DFT results

crystal & symmetry & case & measured & theory & remark & polycrystalline longitudinal sound velocity [km s⁻¹] & polycrystalline transverse sound velocity [km s⁻¹] & Debye temperature from elastic constants [K] \\
\hline
K6MnCl8 & No. 225 & - & - & PET-OMat-S (machine-learned potential) & - & 3.801 & 2.140 & 221.1 \\
face-centered cubic gold & - & - & longitudinal speed of sound 3200 m/s (typical value), transverse speed of sound 1200 m/s (293 K, hard drawn), Debye temperature 165 K (low-temperature value) & PET-OMat-S (machine-learned potential) & - & 2.723 & 0.389 & 50.66 \\
wurtzite SiGe & - & - & - & PW91 & - & 6.198 & 3.760 & 440.8 \\
zinc-blende mercury telluride & - & - & longitudinal speed of sound 2.76 km/s (298 K), Debye temperature 148 K (zincblende, calorimetric, low-temperature limit) & DFT (PBE) & - & 2.637 & 1.302 & 130.4 \\
L12 scandium trialuminide & - & - & - & PET-OMat-S (machine-learned potential) & - & 7.367 & 4.472 & 568.9 \\
LaN (lanthanum nitride) & No. 225 & at the lattice parameters of PrN & unstrained LaN (B1, Fm-3m): Debye temperature 300 K (calorimetric, computed per mole of metal atoms only, low-temperature specific heat) & MACE-MPA-0 (machine-learned potential) & - & 5.939 & 3.154 & 402.8 \\
Ga2AlAs3 & No. 119 & - & - & DFT (PBEsol) & - & 5.193 & 2.982 & 346.0 \\
CoTi & No. 221 & - & Debye temperature 400 K (from elastic constants, quoted from Siethoff) & EAM (force field) & - & 5.199 & 2.190 & 304.6 \\
cubic LaAlO3 & Pm-3m & on the lattice of YAlO3 & - & MACE-MPA-0 (machine-learned potential) & - & 8.236 & 4.698 & 716.2 \\
rock-salt tin telluride & No. 225 & - & longitudinal speed of sound 3.23 km/s (298 K), transverse speed of sound 1750 m/s (ultrasonic pulse echo), Debye temperature 140 K (cubic) & DFT (PBE) & - & 3.525 & 2.105 & 216.4 \\
KInSn & No. 216 & - & - & DFT (PBE) & - & 2.937 & 1.649 & 167.8 \\
cubic SrTaO3 & - & - & - & DFT (PBEsol) & - & 6.237 & 3.260 & 461.5 \\
CuTe & F-43m & - & - & PET-MAD-S 1.6 (machine-learned potential) & - & 3.619 & 1.520 & 175.2 \\
SiSn & No. 186 & - & - & r2SCAN+D3(BJ)-ATM & - & 5.176 & 3.059 & 336.7 \\
Mg4SnSiO8 & No. 216 & - & - & rigid-ion Morse (force field) & - & 7.429 & 3.748 & 566.5 \\
MgCdIn4Se8 & No. 216 & - & - & PET-OMAD-S (machine-learned potential) & - & 3.557 & 1.390 & 158.3 \\
Al3P2As & No. 20 & - & - & PET-MAD-S 1.6 (machine-learned potential) & - & 6.902 & 3.981 & 474.9 \\
Cu3Au-type MnZn3 & - & at the lattice parameters of VZn3 & - & DFT (PBE) & doubtful & 4.452 & 2.470 & 340.6 \\
ScSi3 & No. 221 & at the lattice parameters of ScGa3 & - & PET-OMat-S (machine-learned potential) & - & 5.647 & 2.478 & 320.7 \\
Pb2FeCoO6 & No. 225 & - & - & PET-OMat-S (machine-learned potential) & - & 4.663 & 2.469 & 361.8 \\
CuCo5Te8 & No. 216 & - & - & PET-OMat-S (machine-learned potential) & - & 3.831 & 1.950 & 233.8 \\
CaLaTi2O6 & No. 225 & - & - & MACE-MPA-0 (machine-learned potential) & - & 7.972 & 4.302 & 622.8 \\
rock-salt lanthanum monoselenide & No. 225 & - & Debye temperature 231 K (NaCl type, calorimetric, from specific heat at helium temperatures) & PET-OMAD-S (machine-learned potential) & - & 4.085 & 1.688 & 188.9 \\
spinel cadmium indium selenide & No. 227 & - & - & PET-OMat-S (machine-learned potential) & - & 3.519 & 1.591 & 176.4 \\